When hcp Pr in P6$_3$/mmc is calculated with r²SCAN (remark: 4f moments left out), the net magnetization is 0.00 μB/atom. We ran r²SCAN+rVV10 on tetragonal Ca$_3$SnSe$_4$ in P4/mmm and found that its ρ$_{calc}$ is 4.40 g/cc, its E$_{compound}$ − E$_{competing}$ phases is 22 meV atom⁻¹ and its cohesive energy E$_c$ is 4.47 eV per atom. When tetragonal Ca$_3$MgSe$_4$ (001) in P4/mmm is calculated with r²SCAN, the surface energy per unit area is 0.42 J/m2. We ran harmonic phonons (r²SCAN, with PBEsol+U's Born charges) on orthorhombic MnInAlS$_4$ in Pnma and found that its lowest zone-centre optical mode frequency calculated with r2SCAN (negative if imaginary) is 51 1/cm, its frequency of the top phonon branch at Γ at the r2SCAN level, ignoring LO-TO splitting is 488 1/cm, its lowest cell-doubling phonon frequency (r2SCAN, negative if imaginary) is 32 1/cm, its largest imaginary phonon frequency (r2SCAN, given as negative, 0 if none) is 0 1/cm, its maximum phonon frequency (r2SCAN) is 511 1/cm and its first moment of the normalized r2SCAN phonon density of states is 220 1/cm. We ran HSE on orthorhombic HgCd$_2$S$_3$ in Cmc2$_1$ and found that its computed direct gap E$_g$^dir is 1.61 eV. When trigonal BaZnO$_2$ in P3$_1$21 is calculated with PBE0, of the electrons alone, at long wavelengths, the linear birefringence is 0.006 and the index of refraction is 1.893. Experiment gives Sc2SiO5 (monoclinic C2/c) a density of 3.52 g/cm³ (single crystal). When monoclinic Sc$_2$SiO$_5$ in C2/c is calculated with r²SCAN, the ρ$_{calc}$ is 3.41 g/cc, the E$_{compound}$ − E$_{competing}$ phases is -1 meV atom⁻¹ and the cohesive energy E$_c$ is 6.94 eV per atom. When InB3O6 in Pca21 is calculated with r²SCAN, the shear modulus G is 108 GPa and the Young's modulus is 259 GPa. When tetragonal ordered ZnTe$_{0.25}$Se$_{0.75}$ in I-42m is calculated with r²SCAN, the ρ$_{calc}$ is 5.39 g/cc, the E$_{compound}$ − E$_{competing}$ phases is 15 meV atom⁻¹ and the cohesive energy E$_c$ is 2.73 eV per atom. We ran r²SCAN+rVV10 on PdSe in P42/m and found that its net magnetization is 0.00 μB/atom. When trigonal Sr$_3$P$_2$O$_2$S$_6$ in P-3m1 is calculated with HSE, the formation enthalpy is -1.73 eV per atom. We ran r²SCAN on Mg3Hg2Se5 in I-4m2 and found that its max. k_t² is 1.0 %, its maximum longitudinal piezoelectric strain coefficient is 6.1 pC/N, its highest longitudinal piezoelectric stress constant is 0.29 C/m2, its maximum e$_{31}$,f is 0.27 C/m2, its piezoelectric voltage coefficient g$_{33}$ along the direction of its maximum is 57.6 mV m/N and its maximum piezoelectric energy-harvesting FOM (e$_{31}$,f)²/(ε_0ε_r) is 0.8 GPa. We ran r²SCAN on orthorhombic CaHfO3 in Pnma and found that its lattice thermal conductivity κ$_a$ at 300 K from r2SCAN BTE calculations is 4.47 W/mK, its lattice thermal cond. κ$_{latt}$ ∥ b (T = 300 K, r2SCAN, Boltzmann eq.) is 5.04 W/mK, its c-axis κ$_{lat}$ at 300 K from first-principles Boltzmann transport (r²SCAN) is 5.24 W/mK, its Λ at κ$_{cum}$/κ$_L$ = 0.5 (r2SCAN phonon BTE, 300 K) is 31.3 nm, its κ$_L$ (avg., isotopically pure, 300 K, r2SCAN-BTE) is 4.95 W/mK and its four-phonon contribution to the total scattering rate of heat-carrying phonons at 300 K (BTE, r2SCAN) is 9.9 %. As measured, Cu2S (phase not stated) has a band gap of 1.2 eV. When tetragonal Cu$_2$S is calculated with B3LYP, the computed energy band gap is 1.66 eV. In the lab, TbMg (Pm-3m) shows a volume of 26.96 Å³/atom (diffraction). When TbMg in Pm-3m is calculated with r²SCAN, the mean atomic volume is 27.5 Å³ per atom. When orthorhombic Sc$_5$SbSe$_4$ in Immm is calculated with r²SCAN, the 300 K resistivity of 8-nm-wide square nanowires calculated with the r²SCAN functional is 62.6 micro-ohm cm. When tetragonal Ag$_2$MgGeTe$_4$ in I-42m is calculated with HSE, the computed energy band gap is 0.78 eV. We ran r²SCAN on Pd6AgHg5 in P2/m and found that its formation enthalpy is -0.22 eV per atom. We ran Meep, on r²SCAN with the gap of HSE06 on Ca4Bi2O9 in P-3c1 and found that its efficiency of one zone of a flat lens at a wavelength of 633 nm is 28.5 %. When rhombohedral Sn$_5$SbTe$_4$ in R-3m is calculated with r²SCAN+rVV10, from the Fermi surface, the average plasma frequency is 3.67 eV. When the (110) surface of Zn3MnS4 in I-42m is calculated with r²SCAN+U, the surface energy per unit area is 0.57 J/m2. Experiment gives Cd4GeSe6 (Cc) a volume of 26.27 Å³/atom (293 K, diffraction). When monoclinic Cd$_4$GeSe$_6$ in Cc is calculated with r²SCAN, the mean atomic volume is 27.1 Å³ per atom. When GaGe2Sb in I-42d is calculated with r²SCAN+rVV10, the ρ$_{calc}$ is 5.44 g/cc, the E$_{compound}$ − E$_{competing}$ phases is 111 meV atom⁻¹ and the cohesive energy E$_c$ is 3.48 eV per atom. We ran Boltzmann equation in PET-MAD, on a structure that the potential relaxed and DFT didn't on monoclinic AgZnInTe$_3$ in Cm (temperature: 300) and found that its wave-like tunneling fraction of κ$_L$ at 300 K from the Boltzmann transport equation with a machine learning potential is 2.16 %, its MLIP-BTE ratio of four-phonon to total scattering for heat-conducting modes at T = 300 K is 21.4 %, its mean free path above which phonons carry half of the heat at 300 K (Boltzmann transport, machine-learned potential) is 90.7 nm, its phonon thermal conductivity along a at 300 K from the BTE with MLIP force constants is 2.92 W/mK, its lattice thermal conductivity along the b axis at 300 K from the Boltzmann transport equation with a machine-learning potential is 3.03 W/mK and its MLIP-based BTE lattice thermal conductivity along c at 300 K is 2.79 W/mK. When La2SiO5 (P21/c) is measured, the refractive index is 1.875 (at 589 nm, greatest principal value). When monoclinic La$_2$SiO$_5$ in P2$_1$/c is calculated with r²SCAN, of the electrons alone, at long wavelengths, the linear birefringence is 0.041 and the index of refraction is 1.906. When rhombohedral ordered SiTe$_{0.5}$Se$_{0.5}$ in R-3m is calculated with r²SCAN, the mean atomic volume is 22.2 Å³ per atom. We ran Boltzmann equation in r²SCAN on tetragonal ordered Mg$_{0.5}$Cd$_{0.5}$GeP$_2$ in I-4 and found that its off-diagonal fraction κ$_{OD}$/κ$_L$ at 300 K (BTE, r2SCAN) is 0.53 %, its anisotropy factor κ$_{lat}$(max)/κ$_{lat}$(min) at T = 300 K from the BTE with the r2SCAN meta-GGA is 1.06, its minimum principal component of κ$_{ph}$(300 K) from the BTE at the r²SCAN level is 13.05 W/mK, its mean phonon Γ/ω at 300 K (r2SCAN BTE) is 0.73 % and its mean phonon thermal conductivity at 300 K calculated with the r2SCAN functional is 13.6 W/mK. We ran r²SCAN on monoclinic FeNbTe$_3$ in P2$_1$/m and found that its mean atomic volume is 28.3 Å³ per atom. When hexagonal LiMgIn in P6$_3$/mmc is calculated with r²SCAN+rVV10, the computed energy band gap is 0.00 eV. When cubic Y$_3$Au$_3$Sb$_4$ in I-43d is calculated with r²SCAN0, the computed energy band gap is 1.67 eV. When scheelite-type NaSmMo$_2$O$_8$ in I-4 is calculated with HSE (remark: 4f levels left out), the computed direct gap E$_g$^dir is 4.96 eV and the computed band gap in the presence of spin-orbit coupling is 4.91 eV. When Hg5TeSe4 in I-4 is calculated with r²SCAN, the formation enthalpy is -0.24 eV per atom.